{"formula": "SrGa2", "sg": "P6/mmm", "case": "+1.5% uniaxial strain along [1-100]", "xc": "PBEsol+D3(BJ)", "density of electronic states g(E) within roughly 0.2 eV on either side of the Fermi level [states/eV per atom]": 0.494, "average v_F [10⁵ m/s]": 5.065, "elastic strain energy [meV atom⁻¹]": 2.075, "uniaxial stress (tension positive) [GPa]": 1.661}
{"formula": "Zr2B3", "sg": "Cmcm", "xc": "r2SCAN+rVV10", "density of electronic states g(E) within roughly 0.2 eV on either side of the Fermi level [states/eV per atom]": 0.353}
{"formula": "CoOs₂Ge", "sg": "No. 216", "xc": "r2SCAN meta-GGA", "density of electronic states g(E) within roughly 0.2 eV on either side of the Fermi level [states/eV per atom]": 0.753, "average v_F [10⁵ m/s]": 3.738, "near-E_F spin polarization [%]": 17.87, "largest atomic spin magnetic moment [μB]": 1.839}
{"formula": "Al₅AgW₂Nb", "sg": "No. 5", "case": "under biaxial strain of +1% in the (100) plane", "xc": "DFT (PBEsol)", "remark": "doubtful: it relaxed to a cell whose proportions differ from the given one's by over 8%", "density of electronic states g(E) within roughly 0.2 eV on either side of the Fermi level [states/eV per atom]": 0.540, "elastic strain energy [meV atom⁻¹]": 1.688, "mean in-plane stress σ_∥ (positive = tensile) [GPa]": 1.734}
{"formula": "PtCaN", "sg": "No. 131", "xc": "AM05", "density of electronic states g(E) within roughly 0.2 eV on either side of the Fermi level [states/eV per atom]": 0.296}
{"formula": "LaRuPtSi2", "sg": "P4/nmm", "xc": "DFT (PBEsol)", "density of electronic states g(E) within roughly 0.2 eV on either side of the Fermi level [states/eV per atom]": 0.429, "VRH shear modulus G [GPa]": 66.50, "E_VRH [GPa]": 175.1, "elastic stiffness coefficient c11 [GPa]": 267.2, "elastic stiffness coefficient c12 [GPa]": 113.2, "elastic stiffness coefficient c13 [GPa]": 113.6}
{"formula": "O", "sg": "No. 139", "case": "pressurized to 2 GPa", "xc": "optB88-vdW", "density of electronic states g(E) within roughly 0.2 eV on either side of the Fermi level [states/eV per atom]": 0.405, "average v_F [10⁵ m/s]": 5.366}
{"formula": "Ti₃Zr₃N", "sg": "No. 1", "case": "pressurized to 4.5 GPa", "xc": "r2SCAN meta-GGA", "density of electronic states g(E) within roughly 0.2 eV on either side of the Fermi level [states/eV per atom]": 0.864}
{"formula": "Al₃Ni₂Ru", "sg": "No. 164", "case": "under biaxial strain of -0.75% in the (112̄0) plane", "xc": "MS-PBEl", "density of electronic states g(E) within roughly 0.2 eV on either side of the Fermi level [states/eV per atom]": 0.500}
{"formula": "CmPt2", "sg": "Fd-3m", "case": "+0.5% uniaxial strain along [111]", "xc": "rVV10", "density of electronic states g(E) within roughly 0.2 eV on either side of the Fermi level [states/eV per atom]": 0.483, "near-E_F spin polarization [%]": -0.61, "largest atomic spin magnetic moment [μB]": 6.713}
{"formula": "Al₂Pu", "sg": "No. 227", "xc": "r2SCAN meta-GGA", "remark": "not the ground state", "density of electronic states g(E) within roughly 0.2 eV on either side of the Fermi level [states/eV per atom]": 0.865, "near-E_F spin polarization [%]": 63.93, "largest atomic spin magnetic moment [μB]": 5.226}
{"formula": "Ni₂HfAs₂", "sg": "No. 139", "xc": "DFT (PBEsol)", "density of electronic states g(E) within roughly 0.2 eV on either side of the Fermi level [states/eV per atom]": 0.539}
{"formula": "WZr₂Te₆", "sg": "No. 12", "xc": "rev-vdW-DF2", "density of electronic states g(E) within roughly 0.2 eV on either side of the Fermi level [states/eV per atom]": 0.718}
{"formula": "NbRu3", "sg": "I4/mmm", "case": "-1.2% uniaxial strain along [001]", "xc": "HSE06 hybrid DFT", "density of electronic states g(E) within roughly 0.2 eV on either side of the Fermi level [states/eV per atom]": 0.704, "average v_F [10⁵ m/s]": 6.313}
{"formula": "AlB2-type TaB2", "sg": "P6/mmm", "case": "on the lattice of MoB2", "xc": "rev-vdW-DF2", "density of electronic states g(E) within roughly 0.2 eV on either side of the Fermi level [states/eV per atom]": 0.332, "average v_F [10⁵ m/s]": 8.840, "VRH shear modulus G [GPa]": 204.0, "E_VRH [GPa]": 510.4, "elastic stiffness coefficient c11 [GPa]": 672.6, "elastic stiffness coefficient c12 [GPa]": 155.9, "lab value": "unstrained TaB2 (P6/mmm): shear modulus = 228 GPa (powder), Young's modulus = 550 GPa"}
{"formula": "Fe3IrN", "sg": "Pm-3m", "xc": "PBEsol+SOC", "density of electronic states g(E) within roughly 0.2 eV on either side of the Fermi level [states/eV per atom]": 1.064, "largest atomic spin magnetic moment [μB]": 2.157, "largest single-atom μ_orb (magnitude) [μB]": 0.129}